Computed values

According to GGA-PBEsol, Nb3WFe2 in P4/mmm (spins alternating (110) planes) has a net magnetic moment μ of 0.00 μ_B/atom.

At the HSE level, As2Mg6Mn in P-62m, no. 189 (-0.75% uniaxial strain along [0001]) shows a net magnetic moment μ of 0.46 μ_B/atom.

At the r²SCAN-L level, AlMn5Tl2 in I4/mmm, no. 139 (remark: not the ground state) shows a net magnetic moment μ of 1.38 μ_B/atom.

According to WC, Ir6MnTa in P4/mmm, no. 123 (spins up-up-down) has a net magnetic moment μ of 0.11 μ_B/atom.

At the HSE level, BaFe2Si in P63/mmc, no. 194 (remark: doubtful: the cell isn't fully relaxed) shows a net magnetic moment μ of 1.38 μ_B/atom.

According to DFT-LDA, AgCoCuIr in P3m1, no. 156 (on the lattice of IrRhCoCu) has a net magnetic moment μ of 0.38 μ_B/atom.

According to GGA-PBEsol, BiF6V in R-3, no. 148 (on the lattice of BiCrF6) has a net magnetic moment μ of 0.25 μ_B/atom.

According to DFT-LDA, CoCuO4 in I41md (at 16 GPa) has a net magnetic moment μ of 0.24 μ_B/atom.

At the GGA-PBEsol level, Y2Co5As2 in P4/mmm shows a net magnetic moment μ of 0.09 μ_B/atom.

At the GGA-PBEsol level, AlFeRh2 in P4/mmm, no. 123 (spins 120° spiral) shows a net magnetic moment μ of 0.00 μ_B/atom.

At the r²SCAN+D3(BJ) level, S10Sn4V in P-3m1, no. 164 shows a net magnetic moment μ of 0.07 μ_B/atom.

According to r²SCAN+SOC, CdFe2Si in P4/mmm, no. 123 has a net magnetic moment μ of 0.94 μ_B/atom.

At the BEEF-vdW level, FeIn2O6Sn in R-3, no. 148 (spins ferromagnetic) shows a net magnetic moment μ of 0.42 μ_B/atom.

According to HSE, Ba2PdNiSb2 in P-6m2 has a net magnetic moment μ of 0.05 μ_B/atom.

According to GGA-PBEsol, Al7Mn2 in C2/m, no. 12 has a net magnetic moment μ of 0.33 μ_B/atom.

According to v2-sregTM, Ca2Co2CuO5 in Amm2, no. 38 has a net magnetic moment μ of 0.39 μ_B/atom.

According to r²SCAN, FePdNi in Amm2 has a net magnetic moment μ of 1.37 μ_B/atom.

At the DFT-LDA level, C2GeSnV2 in I-4m2, no. 119 shows a net magnetic moment μ of 0.54 μ_B/atom.

According to r²SCAN, Cu3Co5O8 in C2/m has a net magnetic moment μ of 0.12 μ_B/atom.

At the PBEsol+SOC level, PtV in Pm-3m, no. 221 shows a net magnetic moment μ of 0.96 μ_B/atom.

According to GGA-PBEsol, AgCuF8Ti in P3m1, no. 156 (at 8 GPa) (remark: doubtful) has a net magnetic moment μ of 0.01 μ_B/atom.

At the HSE level, Co3P in I-4 shows a net magnetic moment μ of 1.01 μ_B/atom.

According to HSE, Co2InMnN in P4/mmm, no. 123 (+1.6% uniaxial strain along [001], other dimensions held) has a net magnetic moment μ of 1.18 μ_B/atom.

At the GGA-PBEsol level, Fe2N3NaSr2 in C2/c, no. 15 (-4.5% uniaxial strain along [100], other dimensions held) shows a net magnetic moment μ of 0.00 μ_B/atom.

According to PBEsol+SOC, CdVO3 in I4/mcm has a net magnetic moment μ of 0.04 μ_B/atom. When CdVO3 (Pnma) is measured, the net moment is 0.2 μB/atom (roughly, at 2 K, by SQUID magnetometry, on a polycrystal).

At the GGA-PBEsol level, MgCu2-type Al2Ho (remark: not the ground state; doubtful: the cells may differ in a second way, such as a distortion that only some of them made, so their differences needn't come from the stated change) shows a net magnetic moment μ of 1.19 μ_B/atom. As measured, it has a saturation moment per atom of 2.973 μB (single crystal, 4 K, SQUID magnetometry).

According to HSE, Ni2GeO4 in Fd-3m (at 2.5 GPa) has a net magnetic moment μ of 0.57 μ_B/atom.

At the vdW-DF2 level, AuCo6In4Sn in P3m1, no. 156 shows a net magnetic moment μ of 0.52 μ_B/atom.

At the rMS-RPBEl level, FePbSn in Ima2, no. 46 (spins ferromagnetic) shows a net magnetic moment μ of 0.88 μ_B/atom.

At the BEEF-vdW level, Co4Ni3Pd3 in P3m1, no. 156 (-2% uniaxial strain along [11-20]) shows a net magnetic moment μ of 0.97 μ_B/atom.

According to HSE, Ca2O6PtRu in C2/m, no. 12 has a net magnetic moment μ of 0.20 μ_B/atom.

According to GGA-PBEsol, CuGaMn2N in P4/mmm, no. 123 (remark: not the ground state) has a net magnetic moment μ of 0.68 μ_B/atom.